NbTaHf in Imma | PET-MAD-S 1.6 (machine-learned potential) | atomic volume: 20.1 Å³ per atom
PdBaSiGe2 in I4mm | hybrid DFT (HSE06) | atomic volume: 20.9 Å³ per atom
YRb2SbTe4 in P2/m | DFT (PBEsol) | atomic volume: 36.3 Å³ per atom
Sr2NaO6I in R-3 | DFT (LDA) | atomic volume: 13.2 Å³ per atom
Al3InSb4 in P3m1 | HISS | atomic volume: 30.3 Å³ per atom
SrRb2Se2O8 in R-3m | MS1 | atomic volume: 16.9 Å³ per atom
CuWNbTi in Pmmm | MACE-MPA-0 (machine-learned potential) | atomic volume: 15.5 Å³ per atom
Ti2ZnGe3 in Amm2, +1% biaxial strain in the (100) plane | DFT (r2SCAN) | atomic volume: 15.9 Å³ per atom
ZrLi2Cl6 in R-3 | rVV10 | atomic volume: 22.4 Å³ per atom
ThCr2Si2-type Zn2BaAs2 | optB86b-vdW | atomic volume: 22.8 Å³ per atom; vs measured: Zn2BaAs2 (Pnma): volume = 23.19 Å³/atom (diffraction)
InGaBP3 in P3m1 | r²SCAN+D3(BJ) | atomic volume: 18.9 Å³ per atom
Sr2SiO4 in I4/mmm | SevenNet-l3i5 (machine-learned potential) | atomic volume: 12.4 Å³ per atom
In4As3Bi in P-43m | DFT (PBEsol) | atomic volume: 30.5 Å³ per atom
ZnAg2Au in I-4m2 | DFT (r2SCAN) | atomic volume: 16.5 Å³ per atom
GeCu2O4 in Fddd, +1% biaxial strain in the (110) plane | CHGNet 0.3.0 (machine-learned potential) | atomic volume: 11.4 Å³ per atom
BaSiF6 in Fm-3m | r²SCAN+D4 | atomic volume: 19.5 Å³ per atom; vs measured: BaSiF6 (R-3m): volume = 13.08 Å³/atom (diffraction)
SnTl2Te in I-42d | DFT (LDA) | atomic volume: 37.0 Å³ per atom
ZnCdO2 in P6_3/mmc | MS2 | atomic volume: 15.2 Å³ per atom
ScCuAg in I4mm | DFT (PBEsol) | atomic volume: 16.3 Å³ per atom
AlScF6 in R-3 | PET-MAD-S 1.6 (machine-learned potential) | atomic volume: 13.2 Å³ per atom
SnPb3Te4 in C2/m | DFT (PBEsol) | atomic volume: 32.8 Å³ per atom
CuAu-ordered AlGaAs2 in P-4m2 | DFT (LDA) | atomic volume: 22.4 Å³ per atom
Ag3AsS4 in Pmn2_1 | rev-vdW-DF2 | atomic volume: 22.6 Å³ per atom; vs measured: volume = 22.33 Å³/atom (diffraction)
Sn3S2Se2Te2 in P3m1 | HSE06+D3(BJ) | atomic volume: 25.3 Å³ per atom
In2MgTe4 in P-42m | DFT (r2SCAN) | atomic volume: 36.1 Å³ per atom
ZnBe3Se4 in P-43m, under an applied pressure of 4 GPa | DFT (LDA) | atomic volume: 16.9 Å³ per atom
CdHgSe2 in P-4m2, at 8 GPa | PET-OMAD-S (machine-learned potential) | atomic volume: 25.3 Å³ per atom
GaInAuTi in Pmmm | hybrid DFT (HSE06) | atomic volume: 17.6 Å³ per atom
Ge2Si in P3m1, under biaxial strain of -1.5% in the (0001) plane | PET-OMat-S (machine-learned potential) | atomic volume: 22.0 Å³ per atom
Ge2C3 in C2/m | GFN1-xTB (tight binding) | atomic volume: 11.3 Å³ per atom
Cd3SbCl3 in Pm | hybrid DFT (HSE06) | atomic volume: 35.9 Å³ per atom
ZnCa2Sr in P4/mmm | r²SCAN+rVV10 | atomic volume: 35.6 Å³ per atom